First-principles data

1. WMoO6 (space group Pmn21), sheet, 2 layers: DFT (LDA) directionally averaged hole effective mass (harmonic mean) 1.157 m₀
2. tantalum tetratelluride (TaTe4), (110) slab, thickness ~9 Å, Se replacing the outermost Te atoms: optB88-vdW density of states within about 0.2 eV of the Fermi energy 0.436 states/eV per atom
3. intermetallic Ta3Al5 (space group P4/mmm, #123), neutral point defect V_Ta (site 3 of 3), calculated in a cell of 32 atoms: DFT-PBE average outward displacement of the defect's nearest neighbors -0.053 Å, greatest distance moved by any host atom 0.063 Å
4. intermetallic Ba2AgAuBi2 (space group P-6m2, #187), (11-20) facet, film 10.0 angstroms in thickness: DFT-PBEsol calculated bandgap 0.4 eV
5. tungsten hafnium sulfide (W3HfS8) (space group P-6m2, #187), point defect Nb_W (site 2 of 2), on 1 of 9 sublattice sites: vdW-DF2 density of states within about 0.4 eV of the Fermi energy 0.204 states/eV per atom
6. SiGe (space group Imm2), (010) surface, 6.5 Å film, hydrogen-capped: SCAN VBM depth below vacuum 4.8 eV
7. Al2GaP2As (space group Imm2, #44): PET-OMAD-S (machine-learned potential) volume per atom 21 Å3/atom
8. intermetallic Zr4NiPd3Sn4 (space group P-43m, #215): DFT-r2SCAN bulk modulus B 129 GPa
9. Fe2SnGe (space group P-6m2): PET-OMat-S (machine-learned potential) C44 48.41 GPa
10. platinum diarsenide (PtAs2) (space group P-3m1, #164), (10-11) facet, film 15.7 angstroms in thickness: DFT-r2SCAN surface energy γ 0.6 J m⁻²
11. gamma-tellurium(IV) oxide, (001) facet, film 13.2 angstroms in thickness: HSE06@PBE calculated bandgap 4.2 eV; vs expt.: bulk TeO2 (P41212): band gap 3.58 eV (powder, 295 K, diffuse reflectance)
12. HAlO2 (space group Cmc21, #36), two-dimensional (2D) nanosheet, layer number N = 1: MACE-MPA-0+D3(BJ) (machine-learned potential) formation enthalpy -2.4 eV per atom
13. SnSb2Te4 (space group R-3m), neutral Te-on-Sn antisite, 28-atom cell: r²SCAN+rVV10 average outward displacement of the defect's nearest neighbors 0.056 Å, greatest distance moved by any host atom 0.158 Å
14. ordered PtGe0.5Si0.5 (space group Pmma, #51), (100) facet, film 4.9 angstroms in thickness: DFT (LDA) (remark: doubtful: it includes the strain energy of another functional's geometry) surface energy γ 0.9 J m⁻²
15. calcite-type gallium orthoborate, point defect Si_B, on 1 of 8 sublattice sites: DFT-r2SCAN calculated widest band gap in the vicinity of the Fermi level 4.046 eV, calculated HOMO-LUMO gap 0.000 eV
16. intermetallic PdAuSn8 (space group C222, #21), (010) facet, film 11.6 angstroms in thickness: PET-MAD-S 1.6 (machine-learned potential) surface energy γ 0.4 J m⁻²